Relaxed structures from a DFT study of vanadium (V, which isn't a vacancy) on Mg's site in MgAl2O4 (Fd-3m)

They can include metastable forms and reference structures, such as a clean host or a free molecule. Learned potentials proposed many of the starting structures, and made any amorphous part.

A periodic cell (Al24Mg11O48V, charge -2, net moment 5 μB), relaxed in DD-RSH-CAM with forces of up to 0.16 eV/Å left:
84
Lattice="-8.0847 -4.0424 4.0424 -4.0424 4.0424 8.0847 -4.0424 8.0847 -4.0424" pbc="T T T"
Al -4.039 6.091 -2.021
Al -6.075 8.072 -2.014
O -5.96 6.158 -1.898
O -9.945 3.881 -0.164
O -4.157 6.162 -0.09
O -5.953 7.966 -0.093
Al -2.08 1.999 -0.035
Al -8.091 4.051 0.002
Al -6.048 6.059 0.002
O -3.968 1.881 0.103
O -6.158 4.145 0.117
O -7.898 5.94 0.133
Mg -7.064 1.002 1.018
V -11.117 5.351 1.005
Mg -7.079 9.106 0.996
O -3.98 0.066 1.931
O -10.214 1.914 1.908
O -2.22 1.877 1.896
O -7.933 4.143 1.916
O -6.148 5.94 1.925
Al -4.069 1.98 2.026
Al -6.047 4.033 2.011
Al -10.111 8.051 2.012
O -8.21 -0.114 2.106
O -5.95 2.141 2.123
O -4.155 3.915 2.115
Al -8.032 6.065 2.055
O -12.286 3.881 2.177
O -8.167 7.994 2.15
O -9.808 6.164 2.315
Mg -9.113 3.06 3.009
Mg -5.057 7.086 3.04
Mg -5.18 -1.123 3.149
O -8.391 -1.957 3.731
O -10.017 -0.114 3.912
O -4.161 2.137 3.917
O -5.939 3.929 3.914
Al -4.01 4.014 4.009
Al -12.121 4.051 4.032
O -8.122 6.217 4.001
O -9.973 7.994 3.956
Al -8.074 8.105 4.049
Al -8.068 -0.06 4.054
O -6.163 0.229 4.145
O -7.985 1.948 4.137
Al -6.077 2.05 4.052
Al -10.068 6.065 4.091
O -6.165 8.236 4.149
O -10.206 4.143 4.19
O -11.99 5.94 4.224
O -7.967 10.003 4.156
Mg -7.076 5.019 5.046
Mg -11.127 9.106 5.043
Mg -11.104 1.002 5.059
O -3.928 4.124 5.895
O -7.977 0.229 5.959
O -6.161 1.954 5.962
Al -8.07 2.05 6.046
O -12.005 4.145 5.965
O -10.197 5.94 5.975
Al -14.137 8.073 6.047
O -7.974 8.236 5.957
Al -10.111 4.033 6.075
Al -12.12 6.059 6.074
O -6.028 6.206 6.094
Al -6.069 8.095 6.053
O -10 2.141 6.173
O -8.208 3.929 6.183
O -14.02 6.158 6.163
O -12.216 7.966 6.169
Mg -8.974 -1.124 6.942
Mg -5.029 3.064 7.094
Mg -9.083 7.086 7.065
O -8.206 2.136 7.962
O -10.008 3.914 7.967
O -12.213 6.162 7.966
O -10.191 0.065 8.142
Al -10.097 1.98 8.054
Al -8.114 4.013 8.112
Al -14.144 6.091 8.083
O -12.02 1.882 8.154
O -6.228 4.125 8.196
O -10.226 1.878 9.903
Al -12.157 1.998 10.043

A periodic cell (Al24Mg11O48V, charge -3, net moment 2 μB), relaxed in DD-RSH-CAM with forces of up to 0.19 eV/Å left:
84
Lattice="-8.0847 -4.0424 4.0424 -4.0424 4.0424 8.0847 -4.0424 8.0847 -4.0424" pbc="T T T"
Al -4.025 6.103 -2.005
O -5.968 6.148 -1.846
O -9.952 3.915 -0.161
O -4.148 6.182 -0.085
O -5.968 7.967 -0.081
Al -2.057 1.917 0.002
Al -8.105 4.072 0
Al -6.069 6.072 0.023
O -3.994 1.87 0.121
O -6.183 4.167 0.119
O -7.963 5.966 0.144
V -11.248 5.426 0.87
Mg -7.088 1 1.037
Mg -7.099 9.153 0.988
O -2.259 1.817 1.926
O -10.184 1.914 1.944
O -7.961 4.18 1.924
O -6.17 5.966 1.922
O -4.112 0.073 1.993
Al -4.105 1.968 2.024
Al -6.064 4.051 2.014
Al -8.073 6.104 2.05
O -8.2 -0.167 2.092
Al -10.061 -0.014 2.057
Al -2.11 -0.046 2.059
O -5.984 2.169 2.132
O -4.17 3.934 2.066
Al -10.006 8.231 2.113
O -12.281 3.906 2.172
O -9.891 6.279 2.232
O -8.112 8.037 2.212
Mg -9.069 3.044 3.049
Mg -5.043 7.092 3.053
Mg -5.306 -1.088 3.17
O -8.612 -2.891 3.552
O -9.971 -0.203 3.947
O -4.132 2.178 3.865
O -5.932 3.976 3.896
Al -3.955 4.022 3.943
Al -12.122 4.068 4.019
Al -10.077 6.103 4.05
O -8.156 6.213 3.972
O -9.92 8.039 4.009
Al -6.017 2.126 4.114
Al -8.035 8.132 4.09
Al -7.869 -0.125 4.19
O -7.914 1.952 4.191
O -10.2 4.178 4.158
O -11.982 5.964 4.164
O -6.151 8.248 4.166
O -7.94 10.042 4.187
O -5.938 0.354 4.321
Mg -11.07 0.983 5.023
Mg -7.076 5.043 5.048
Mg -11.137 9.159 5.03
O -3.788 3.984 5.728
O -12.004 4.165 5.942
O -6.096 2.124 6.036
O -10.205 5.961 5.953
Al -14.101 8.038 5.974
O -7.955 8.246 5.984
O -7.811 0.325 6.125
Al -8.013 2.111 6.09
O -9.989 2.16 6.128
Al -10.109 4.045 6.052
Al -12.104 6.071 6.055
O -6.051 6.237 6.09
O -8.231 3.967 6.184
O -13.974 6.148 6.155
O -12.198 7.965 6.154
Mg -8.969 -1.083 6.841
Mg -9.085 7.094 7.074
Mg -4.952 3.301 7.177
O -10.055 3.928 7.947
O -10.133 0.071 8.017
Al -10.102 1.965 8.015
O -8.261 2.157 7.973
O -12.211 6.188 7.974
O -11.993 1.872 8.143
Al -14.132 6.106 8.098
Al -8.194 4.005 8.168
O -6.417 3.963 8.332
O -10.171 1.811 9.859
Al -12.084 1.939 10.131
